compound	space group	case	experiment	functional	remark	result
ZrIr2Cu	No. 123	-	-	HISS	-	DOS within ~0.4 eV of E_F 0.548 states/eV per atom
TaRh3	No. 194	-	TaRh3 (Pm-3m): volume 14.38 Å³/atom (diffraction)	DFT-PBEsol	-	mean atomic volume 14 Å^3/atom
Y6NiI10	No. 2	Y-site Ti (Ti_{Y}) (site 1 of 3), 1 in every 12 substituted	-	r2SCAN+rVV10	-	total magnetization of the cell 1 Bohr magnetons; max. atomic spin moment m_s 1.099 Bohr magnetons
Mn3Si2Te6	P-31c	neutral Te-on-Si antisite, 44-atom cell	-	DFT (r2SCAN)	not the ground state; doubtful: the moment doesn't fit the electron count, so bands are partly filled on this k-mesh	total magnetization of the cell 59.65 Bohr magnetons; max. atomic spin moment m_s 4.621 Bohr magnetons
InAl5As6	No. 5	neutral antisite As on the In sublattice (As_{In}), cell size N_atoms = 48	-	GW (G0W0@PBE)	-	theoretical E_gap (HOMO-LUMO) 0.795 eV
Sc5In2GaN8	No. 8	neutral N monovacancy (V_{N}) (site 6 of 8), cell size N_atoms = 32	-	DFT (r2SCAN)	-	avg. 1NN radial relaxation around the defect (+ outward, − inward) 0.042 angstrom; maximum host-atom displacement 0.233 angstrom
W2Ga2Al7	-	(010) surface slab, about 12 Å thick, orientation given in the ordered crystal's axes, with indium in place of the outermost gallium	-	BEEF-vdW	-	DOS within ~0.2 eV of E_F 0.468 states/eV per atom
MgRuCo2C	No. 123	neutral antisite Mg on the Co sublattice (Mg_{Co}), vs. pure elements, 30 atoms/cell	-	BEEF-vdW	doubtful: it includes the strain energy of another functional's geometry	formation energy 0.7 eV